DFT-r2SCAN predicts that CeFe3Si2 (space group P6/mmm) has a highest magnetic moment on any atom of 2.31 μB, a magnetisation μ0M of 0.00 T and a modulus of the electron spin polarization P(EF) of 0.0 %.

DFT-r2SCAN predicts that BaCo2(PO4)2 (space group R-3) has a highest magnetic moment on any atom of 2.56 μB and a FM stabilisation energy against the most favourable competing order of -158 meV per magnetic atom.

r2SCAN+U predicts that BeMnAl2O6 (space group P-1) has a highest magnetic moment on any atom of 2.62 μB, a magnetisation μ0M of 0.00 T and a FM stabilisation energy against the most favourable competing order of -3 meV per magnetic atom.

DFT-r2SCAN predicts that Mn2NiBi2 (space group P-4m2) has a highest magnetic moment on any atom of 4.04 μB, a magnetisation μ0M of 0.90 T, a modulus of the electron spin polarization P(EF) of 41 % and a FM stabilisation energy against the most favourable competing order of 75.7 meV per magnetic atom.

DFT-r2SCAN predicts that MnRh2Zn (space group Fm-3m) has a highest magnetic moment on any atom of 3.74 μB, a magnetisation μ0M of 0.00 T, a modulus of the electron spin polarization P(EF) of 0.0 % and a FM stabilisation energy against the most favourable competing order of -158.3 meV per magnetic atom.

DFT-r2SCAN predicts that CeCoP (space group P63/mmc) has a highest magnetic moment on any atom of 0.79 μB, a magnetisation μ0M of 0.02 T and a modulus of the electron spin polarization P(EF) of 64 %.

r2SCAN+U predicts that MnF3 (space group P3121) has a highest magnetic moment on any atom of 3.32 μB, a magnetisation μ0M of 0.91 T and a FM stabilisation energy against the most favourable competing order of 21 meV per magnetic atom. In the lab, MnF3 (monoclinic, C2/c) shows an ordered moment of 4 μB (for Mn, 4.2 K).

r2SCAN+U gives Ra3Sr2Fe3O12 (space group R3) a highest magnetic moment on any atom of 2.58 μB, a magnetisation μ0M of 0.00 T and a FM stabilisation energy against the most favourable competing order of -11 meV per magnetic atom.

r2SCAN+U+rVV10 gives Mn7F18 (space group R-3) (remark: the magnetic order is undecided) a highest magnetic moment on any atom of 4.22 μB, a magnetisation μ0M of 0.76 T and a FM stabilisation energy against the most favourable competing order of -5 meV per magnetic atom.

r2SCAN+rVV10 predicts that GdBi3O6 (space group P2/c) has a highest magnetic moment on any atom of 6.88 μB, a magnetisation μ0M of 0.00 T and a FM stabilisation energy against the most favourable competing order of -1 meV per magnetic atom.

r2SCAN+rVV10 gives EuSiSe3 (space group P-1) (remark: the magnetic order is undecided) a highest magnetic moment on any atom of 6.88 μB, a magnetisation μ0M of 0.60 T and a FM stabilisation energy against the most favourable competing order of 1 meV per magnetic atom.

r2SCAN+U predicts that NiMnO(SO4) (space group C2/c) has a highest magnetic moment on any atom of 4.16 μB, a magnetisation μ0M of 0.00 T and a FM stabilisation energy against the most favourable competing order of -22.1 meV per magnetic atom.

DFT-r2SCAN gives Mn4CuAu (space group P4/mmm) a highest magnetic moment on any atom of 3.90 μB, a magnetisation μ0M of 0.00 T, a modulus of the electron spin polarization P(EF) of 0.0 % and a FM stabilisation energy against the most favourable competing order of -355 meV per magnetic atom.

r2SCAN+U gives Mn2O3 (space group C2/c) a highest magnetic moment on any atom of 3.35 μB, a magnetisation μ0M of 0.00 T and a FM stabilisation energy against the most favourable competing order of -30.1 meV per magnetic atom. In the lab, Mn2O3 (Pbca) shows an ordered moment of 3.1 μB (for Mn, 2 K, neutron powder diffraction).

DFT-r2SCAN predicts that Li2NiW2O8 (space group P-1) has a highest magnetic moment on any atom of 1.65 μB, a magnetisation μ0M of 0.00 T and a FM stabilisation energy against the most favourable competing order of -7 meV per magnetic atom. In experiments on it, the ordered moment is 1.8 μB (triclinic, for Ni, 1.5 K, neutron powder diffraction).

r2SCAN+U gives CsBa2Cr2F9 (space group C2) (remark: the magnetic order is undecided) a highest magnetic moment on any atom of 3.08 μB, a magnetisation μ0M of 0.42 T and a FM stabilisation energy against the most favourable competing order of 0.0 meV per magnetic atom.